Computed values

crystal & symmetry & system & functional & remark & result & measured \\
\hline
Mg₃Zn₂Cd₃Te₈ & Pm & - & rSCAN & - & effective mass of electrons 0.13 m0 & - \\
Ca₄GeN₄ & P2₁/c & +3% (010) biaxial strain, out-of-plane dimension fixed & PBEsol & doubtful & hole eff. mass (directional harmonic avg.) 1.044 m0 & - \\
Pt & Fm-3m & - & PET-OMAD-S (machine-learned potential) & - & longitudinal sound speed in the polycrystalline material 3.827 km s⁻¹; aggregate shear-wave velocity VS 1.355 km s⁻¹; Debye temperature ΘD from the average sound velocity 185.9 K & longitudinal speed of sound = 4.08 km/s (polycrystal), transverse speed of sound = 1.67 km/s (polycrystal, 293 K), Debye temperature = 225 K \\
GeSi7C8 & P3m1 & - & PBE & - & effective mass of electrons 0.36 m0 & - \\
CaBiO₃ & P2₁/c & - & PBEsol & - & computed bandgap 0.66 eV & - \\
quartz (SiO₂) & P3₂21 & (0001) in-plane biaxial strain of -1% & PET-OMat-S (machine-learned potential) & - & E(ε) − E(0) 0.790 meV per atom; mean in-plane normal stress in the tension-positive convention -0.982 GPa & - \\
Sc₂Al₂C₂Sn & R3m & - & SevenNet-0 (machine-learned potential) & - & bulk elastic modulus 84 GPa & - \\
Bi2PbHfO6 & Pmm2 & - & PBE & - & effective mass of electrons 0.67 m0 & - \\